First-principles data

vdW-DF2 gives ThCr2Si2-type ScCo2Si2 an E_f of -0.58 eV per atom.
r2SCAN predicts that NiWO4 (space group P2/c, #13) (biaxially strained by +2% in the (001) plane, cell otherwise fixed) (remark: not the ground state) has a maximum spin magnetic moment on a single atom of 1.695 μ_B, an elastic strain energy of 9.702 meV atom⁻¹ and a ⟨σ∥⟩ (tension positive) of 6.952 GPa. Experiment gives NiWO4 (P2/c) an ordered moment of 2.25 μB (for Ni, by neutron diffraction, on a single crystal).
PBEsol+DMFT predicts that MgVFe4 (space group F-43m, #216) has a maximum long-time d-shell magnetic moment in the paramagnetic phase of 1.230 μ_B, a largest instantaneous d-electron local moment of 2.180 μ_B and a quasiparticle mass renormalization of 2.868.
WC predicts that La4NiIn3 (space group Pmm2) has a density of states within about 0.2 eV of the Fermi energy of 1.049 states/eV per atom.
revTPSS gives B3P2Sb (space group P3m1) (-1.5% biaxial strain in the (0001) plane) a cell volume per atom of 13.3 Å³ per atom.
TM gives CsLaHgBr6 (space group P312) (at 1 GPa) a calculated direct gap Eg,dir of 2.216 eV.
r2SCAN gives Ta3W5 (space group Im-3m, #229) a lowest optical phonon frequency at Γ (imaginary shown as negative) of 144.5 1/cm.
PET-OMat-S (machine-learned potential) predicts that Mn3Si (space group Pm-3n, #223) (remark: without LO-TO splitting) has an ω_max(Γ) of 389 1/cm.
HSE06 gives Pd2B (space group Pnnm, #58) a density of states within about 0.4 eV of the Fermi energy of 0.210 states/eV per atom.
r2SCAN predicts that 15R-ZnS (space group R3m) (+4.5% biaxial strain in the (0001) plane) (remark: doubtful: a label or description may not fit the structure that was computed) has a mean phonon thermal conductivity κph at a temperature of 300 K of 15.13 W/m-K, an in-plane (⊥ c) lattice thermal conductivity at 300 K of 15.11 W/m-K, a lattice contribution to the c-axis thermal conductivity at 300 K of 15.18 W/m-K and a κl,avg (300 K, no isotope scattering) of 15.67 W/m-K. As measured, unstrained ZnS (phase not stated) has a thermal conductivity of 0.27 W/(cm K) (300 K, pulse method) and a thermal conductivity of 27 W/(m K) (polycrystal, CVD, multispectral grade). As measured, unstrained ZnS (wurtzite, P63mc) has a thermal conductivity of 27 W/(m K) (in the basal plane).
r2SCAN gives KRbRuO2Cl4 (space group I-4m2) an a of 7.123 Å, a lattice parameter c of 8.816 Å, a volumetric mass density of 2.966 g/cc and an average distance from each atom to its closest neighbor of 2.386 Å.
HSE06 predicts that L12 ZnPt3 (space group Pm-3m) has a density of states within about 0.2 eV of the Fermi energy of 0.602 states/eV per atom and an average Fermi velocity of 6.132 10⁵ m/s.
PBEsol gives Ba2CaC3N6 (space group C2/m, #12) a volumetric mass density of 3.388 g/cc, an average distance from each atom to its closest neighbor of 1.594 Å, an a of 7.019 Å, a lattice constant b of 12.14 Å, a lattice parameter c of 5.574 Å and a cell angle beta (conventional cell) of 116.2 °.
LDA predicts that rhombohedral Bi (space group R-3m, #166) has a density of states within about 0.2 eV of the Fermi energy of 0.104 states/eV per atom.
DD-RSH-CAM+SOC predicts that Ba3Ta2O8 (space group R-3m) has a calculated direct gap Eg,dir of 7.711 eV.
r2SCAN gives Pt4Au (space group R-3m, #166) an a of 2.790 Å, a lattice parameter c of 34.92 Å, a volumetric mass density of 20.68 g/cc and an average distance from each atom to its closest neighbor of 2.790 Å.
r2SCAN+D3(BJ) predicts that Mg2V2O7 (space group C2/m, #12) (-1.5% equibiaxial strain in (100)) has a lowest optical phonon frequency at Γ (imaginary shown as negative) of 53.70 1/cm, an average electronic part of the relative permittivity of 4.055 and a mean long-wavelength refractive index of 2.014.
r2SCAN gives AuSbAs2 (space group I-42d, #122) a lowest optical phonon frequency at Γ (imaginary shown as negative) of 23.52 1/cm.
r2SCAN predicts that Sc2AsTe (space group P63/mmc, #194) (biaxially strained by -3% in the (0001) plane, cell otherwise fixed) (remark: without LO-TO splitting) has an ω_max(Γ) of 284 1/cm.
SCAN gives Al5NP4 (space group I-4, #82) (remark: doubtful: it includes the strain energy of another functional's geometry) an E_f of -0.84 eV per atom.
Hartree-Fock gives LuScAs2O8 (space group I-4m2, #119) (under +4.5% shear between [001] and [100]) a calculated direct gap Eg,dir of 15.41 eV.
r2SCAN predicts that MgO (space group P63mc, #186) (remark: without LO-TO splitting) has an ω_max(Γ) of 707 1/cm. Experiment gives MgO (rocksalt, Fm-3m) a highest zone-centre phonon of 401 cm⁻¹ (powder, IR absorption).
LDA predicts that LuScB2O6 (space group R-3, #148) has a calculated band gap of 4.34 eV.
HSE06 gives BaIrPdO6 (space group P312) (-2.4% biaxial strain in the (0001) plane) a magnetic moment per atom of 0.33 μB per atom.
r2SCAN+D3(BJ) gives LuTiNO2 (space group I212121, #24) (remark: without LO-TO splitting) an ω_max(Γ) of 893 1/cm.
MS-PBEl gives MnMo4 (space group R-3m) (remark: not the ground state) a density of states within about 0.2 eV of the Fermi energy of 0.868 states/eV per atom, a DOS spin polarization near EF of 46.52 % and a maximum spin magnetic moment on a single atom of 3.086 μ_B.
r2SCAN predicts that AgZn3InTe5 (space group P1, #1) has a cell volume per atom of 30.7 Å³ per atom.
r2SCAN predicts that Ga3Al2N5 (space group I-4m2, #119) (at a pressure of 4 GPa) has a cell volume per atom of 10.8 Å³ per atom.
rVV10 gives black P (space group Cmce, #64) a cell volume per atom of 20.4 Å³ per atom. Experiment gives it a volume of 19.03 Å³/atom (293 K, diffraction).
rSCAN predicts that CsRb2At3 (space group P-3m1, #164) (+0.5% equibiaxial strain in (0001)) has an elastic strain energy of 0.084 meV atom⁻¹ and a ⟨σ∥⟩ (tension positive) of 0.051 GPa.
r2SCAN predicts that HfV2Rh9 (space group P-3m1, #164) has a lowest optical phonon frequency at Γ (imaginary shown as negative) of 88.25 1/cm.
PBEsol+DMFT gives WRh5 (space group P-62m, #189) a calculated band gap of 0.00 eV.